Br6 Cs1 Ge2 Rb1 (Pm)
functional: PET-MAD-S 1.6 (machine-learned potential)
E_form: -1.33 eV per atom

C1 Ru1 Zr1 (P6̄2m), +2.4% biaxial strain in the (11-20) plane, other dimensions held
functional: GGA-PBE
density of electronic states g(E) within roughly 0.2 eV on either side of the Fermi level: 0.500 states/eV per atom
strain energy per atom: 24.51 meV/atom
mean in-plane normal stress in the tension-positive convention: 12.31 GPa

Na3As-type K₃As
functional: HSE06@PBE
calculated E_gap: 0.65 eV

YScTa2O8 (P2), -0.75% uniaxial strain along [100]
functional: DFT-LDA
atomic volume: 11.7 Å³ per atom

Y2S3, sheet
functional: vdW-DF-cx
electron affinity (EA): 4.66 eV

Se2 Te1 Zn3 (P3̄m1)
functional: WC
atomic volume: 19.6 Å³ per atom

Al1 Ba2 O6 Ta1 (Fm3̄m)
functional: GGA-PBEsol
calculated E_gap: 3.65 eV

O2 Si1 (Cc), -4.5% uniaxial strain along [100], other dimensions held
functional: HSE06@PBE
calculated E_gap: 7.47 eV
lab value: unstrained O2 Si1 (P3221): optical gap = 9.65 eV (low-loss EELS onset)

HfZrO4 (Pban)
functional: PET-MAD-S 1.6 (machine-learned potential)
atomic volume: 11.2 Å³ per atom

Ru1 Si1 Zr1 (P6̄2m), at 6 GPa
functional: DFT-LDA
remark: doubtful
density of electronic states g(E) within roughly 0.2 eV on either side of the Fermi level: 0.435 states/eV per atom

O2 Sn1 Zn1 (P4/nmm)
functional: DFT-LDA
calculated E_gap: 1.25 eV

La2 O6 V1 Zn1 (R3̄)
functional: PBE+U
E_form: -3.08 eV per atom

Ca1 H8 Mg2 Sr1 (P3̄m1)
functional: DFT-LDA
E_form: -0.37 eV per atom

Ge1 Sb1 (Fm3̄m), +2% biaxial strain in the (001) plane
functional: RPBE+SOC
remark: doubtful: it includes the strain energy of another functional's geometry
strain energy per atom: 0.730 meV/atom

Ge2 Pd3 Pt1 V2 (Pm)
functional: SevenNet-l3i5 (machine-learned potential)
frequency of the lowest Γ-point optical mode (negative values denote imaginary frequencies): 52.82 cm-1

Cr1 N4 Ta3 (R3̄m)
functional: GGA-PBE
remark: doubtful
net magnetic moment μ: 0.28 μB per atom

Ca3Mn2InO8 (Pmm2)
functional: PBE+U
cell parameter a: 3.779 Å
b: 11.91 Å
c lattice constant: 3.872 Å

Cr1 O6 W1, two-dimensional (2D) nanosheet
functional: HSE
remark: doubtful
valence band maximum below the vacuum level: 10.17 eV

rock-salt SnP (Fm-3m)
functional: BLYP
remark: doubtful: it includes the strain energy of another functional's geometry
E_form: 0.16 eV per atom

Al1 Pt1 (P2₁3), on the lattice of MgPt
functional: GGA-PBEsol
avg. NN distance rNN: 2.672 Å
average distance from the Al site to its 7 nearest neighbors: 2.690 Å

Mg2 O3 Zn1 (Immm), +2% biaxial strain in the (010) plane
functional: GGA-PBE
calculated E_gap: 2.46 eV

Ge2 Pb1 Sn1 (Pmn2₁)
functional: r²SCAN
cell parameter a: 4.403 Å
b: 8.819 Å
c lattice constant: 6.237 Å
density ρ: 6.460 g/cm3
avg. NN distance rNN: 2.676 Å
minimum first-shell coordination distance d_min of Pb: 2.727 Å

Hg6 Se5 Sn2 Te3 (Pm)
functional: rVV10
E_form: -0.14 eV per atom

Na4 O4 Si1 (P1̄)
functional: GGA-PBE
cell parameter a: 5.646 Å
b: 5.656 Å
c lattice constant: 8.550 Å
density ρ: 2.552 g/cm3
avg. NN distance rNN: 1.966 Å
minimum first-shell coordination distance d_min of Na: 2.296 Å
lab value: a = 5.576 Å (on the paper's own axes), density = 2.5 g/cm³

Al3 Lu1 O6 (R3), +1.6% uniaxial strain along [1-100], other dimensions held
functional: r²SCAN
remark: doubtful
hole conductivity effective mass (directional harmonic mean): 2.501 m_0

Mo1 P1 (Cmcm)
functional: r²SCAN
atomic volume: 14.0 Å³ per atom
lab value: Mo1 P1 (P-6m2): volume = 14.35 Å³/atom (diffraction)

AsSbSeTe2 (Cm)
functional: PBEsol+D3
remark: doubtful: the gap is so narrow that the bands may be crossed or inverted
calculated E_gap: 0.08 eV

SnSeTe, sheet
functional: revPBE
density of electronic states g(E) within roughly 0.2 eV on either side of the Fermi level: 0.349 states/eV per atom

Mg1 Pb2 S2 Se1 (P3̄m1), +3% biaxial strain in the (0001) plane
functional: rev-vdW-DF2
strain energy per atom: 12.07 meV/atom
mean in-plane normal stress in the tension-positive convention: 2.461 GPa

Al3 Co1 Ni2 (P4/mmm), +1% biaxial strain in the (001) plane
functional: DFT-LDA
atomic volume: 11.4 Å³ per atom

Nb1 O4 Ru1 (Cmmm), at 5 GPa
functional: GGA-PBE
density of electronic states g(E) within roughly 0.2 eV on either side of the Fermi level: 0.687 states/eV per atom
spin polarization ratio near the Fermi energy: -33.67 %

Al1 Br1 Cu1 P1, two-dimensional (2D) nanosheet, -0.5% biaxial strain in its plane
functional: DFT-LDA
calculated E_gap: 0.00 eV